First-principles data

Crystal & Symmetry & Case & lab value & Theory & Remark & Calculated band gap [eV] \\
\hline
calcium indium sulfide & Cccm & - & CaIn2S4 (Fd-3m): band gap 1.98 eV & DD-RSH-CAM & - & 3.5 \\
LaYBi2 & R-3m & +1% (10-10) biaxial strain & - & DFT (r2SCAN) & - & 0.0 \\
LaAuInGa2 & Imm2 & - & - & hybrid DFT (HSE06) & - & 0.0 \\
calcium zinc oxysulfide & P63mc & +1.5% [11-20] uniaxial strain & unstrained CaZnOS (hexagonal, P63mc): band gap 3.7 eV & SCAN0 & - & 5.0 \\
MgCd2Zn2Se5 & Imm2 & - & - & hybrid DFT (HSE06) & - & 2.1 \\
TaPtCu & P-6m2 & - & - & r2SCAN+rVV10 & - & 0.0 \\
AgCuAl6 & Fm-3m & - & - & HSE03 & - & 0.0 \\
Cu2CdVS2Se2 & Fmm2 & - & - & hybrid DFT (HSE06) & doubtful & 0.6 \\
B2PAs & P-4m2 & +4.5% shear, axes [100] and [001] & - & hybrid DFT (HSE06) & - & 1.4 \\
Be2Ge2P3Sb & C2 & - & - & r2SCANh & - & 1.1 \\
SrMgAgBi & F-43m & - & - & HSE12s & - & 0.0 \\
Sr2Lu2Cu2Se3S3 & Cm & uniaxial ε_[010] = +3%, ε⊥ = 0 & - & DFT (PBEsol) & - & 1.1 \\
Mo2RuNi & P4/mmm & - & - & BLYP & - & 0.0 \\
1T-HfSe2 & P-3m1 & +1.8% shear strain between [1-100] and [11-20] & unstrained HfSe2 (P-3m1): band gap 1.1 eV & HSEsol & - & 1.0 \\
ScIn2AuO6 & P-1 & - & - & hybrid DFT (HSE06) & - & 3.4 \\
AuBiO4 & I-4 & - & - & hybrid DFT (HSE06) & - & 1.8 \\
GaAl3BAs5 & R3m & - & - & hybrid DFT (HSE06) & - & 0.8 \\
AlRhNiZn & Imm2 & - & - & DFT (PBEsol) & - & 0.0 \\
Mg4AuGa & I422 & in the unit cell of Mg4CuGa & - & hybrid DFT (HSE06) & - & 0.0 \\
Sc4La3BiO12 & P1 & +2% biaxial strain parallel to (001), zero out-of-plane strain & - & CAM-B3LYP & - & 7.7 \\
TiNbVW & F-43m & P = 3 GPa & - & hybrid DFT (HSE06) & - & 0.0 \\
LuGaNb2O8 & Cm & - & - & hybrid DFT (HSE06) & - & 4.9 \\
Sc3Sb2Te & P-3m1 & - & - & HSE12 & - & 0.0 \\
Co2GeS4 & I-42m & - & - & hybrid DFT (HSE06) & doubtful: it relaxed to a cell whose proportions differ from the given one's by over 8% & 3.0 \\
ScCu2Au2Sn & Imm2 & - & - & hybrid DFT (HSE06) & - & 0.0 \\
NbW2 & C2/m & - & - & AM05 & - & 0.0 \\
RbMgSbCl6 & P312 & - & - & DD-PBE0 & - & 5.7 \\
Li2BaSe2 & P-3m1 & in the unit cell of Li2SrSe2 & - & hybrid DFT (HSE06) & - & 3.3 \\
Ta2Mn & I4/mcm & - & - & hybrid DFT (HSE06) & - & 0.0 \\
Ba2Pt3 & R-3m & - & - & hybrid DFT (HSE06) & - & 0.0 \\
Ag2PbCl4 & C2/m & on the lattice of Ag2PbBr4 & - & DFT (PBEsol) & - & 2.6 \\
Mg3PCl3 & Pm-3m & - & - & hybrid DFT (HSE06) & - & 3.3 \\